{"formula": "GaB15As8P8", "sg": "C2", "case": "(011) surface", "xc": "r²SCAN", "surface energy [J/m²]": 1.59}
{"formula": "CuAlSiSe₄", "sg": "I4̄", "xc": "HSE06", "volume [Å³ per atom]": 23.6}
{"formula": "GdNiGa₃Ge", "sg": "I4/mmm", "case": "(116) surface", "xc": "r²SCAN", "surface energy [J/m²]": 0.87}
{"formula": "RbScO₂", "sg": "P6₃/mmc", "xc": "r²SCAN", "volume [Å³ per atom]": 14.7, "measured": "volume 14.63 Å³/atom (diffraction)"}
{"formula": "orthorhombic BiSbSe₃", "sg": "Pnma", "xc": "r²SCAN+rVV10", "density [g/cm³]": 6.72, "energy above competing phases [meV/atom]": 5, "cohesive energy [eV/atom]": 3.03}
{"formula": "CdSnGeAsP", "sg": "P1", "case": "(101) surface", "xc": "r²SCAN+rVV10", "surface energy [J/m²]": 0.82}
{"formula": "La₃O₃Se", "sg": "R3̄", "case": "(112̄6) surface", "xc": "r²SCAN", "surface energy [J/m²]": 0.79}
{"formula": "B2 PdCu", "sg": "Pm-3m", "xc": "PBEsol", "calculated band gap [eV]": 0.00, "measured": "band gap 0 eV (metallic, no gap)"}
{"formula": "Zr₃WN₆", "sg": "Cmc2₁", "xc": "HSE06", "calculated least direct gap [eV]": 2.90}
{"formula": "CuSc8Al7F48", "sg": "P-1", "xc": "r²SCAN", "remark": "the magnetic order is undecided", "largest atomic moment [μB]": 1.27, "magnetisation [T]": 0.03, "lead of parallel spins over the best other order [meV per magnetic atom]": 0.0}
{"formula": "Sc₃SiSe₂", "sg": "C2/c", "case": "(101̄) surface", "xc": "r²SCAN", "work function [eV]": 3.51}
{"formula": "gadolinium orthotantalate (GdTaO₄)", "sg": "P2/c", "xc": "HSE06", "energy of formation [eV per atom]": -3.35}
{"formula": "CsSbCl₄", "sg": "P2/c", "xc": "G₀W₀@r²SCAN", "calculated band gap by G0W0 [eV]": 5.50}
{"formula": "Ba₃P₄", "sg": "Fdd2", "xc": "r²SCAN", "energy of formation [eV per atom]": -1.17}
{"formula": "TiP₂S₆", "sg": "Fdd2", "xc": "r²SCAN+rVV10", "energy of formation [eV per atom]": -0.69}
{"formula": "CaSnTeO₆", "sg": "P312", "xc": "r²SCAN+rVV10", "energy of formation [eV per atom]": -2.01}
{"formula": "PrSn3", "sg": "Pm-3m", "case": "(221) surface", "xc": "LDA", "surface energy [J/m²]": 0.71}
{"formula": "TcAl6", "sg": "Cmcm", "xc": "r²SCAN", "root-mean-square Fermi velocity [10⁵ m/s]": 5.45}
{"formula": "Bi₂MoO₆", "sg": "Cmce", "xc": "r²SCAN", "net moment [μB per atom]": 0.00}
{"formula": "L12 scandium trialuminide", "sg": "Pm3̄m", "case": "(100) surface", "xc": "r²SCAN+rVV10", "surface energy [J/m²]": 1.60}
{"formula": "Ce₄Pd₃Sb₈", "sg": "P4̄m2", "xc": "r²SCAN", "net moment [μB per atom]": 0.00}
{"formula": "K₃Bi₂", "sg": "C2/c", "xc": "r²SCAN+rVV10", "bulk modulus [GPa]": 15}
{"formula": "InAsTe₃", "sg": "P2₁/m", "xc": "HSE06", "energy of formation [eV per atom]": -0.14}
{"formula": "BaSiO3", "sg": "C2/c", "xc": "DD-r²SCANH with spin-orbit coupling", "excess of the least direct gap over the band gap by DD-r2SCANH [eV]": 0.02}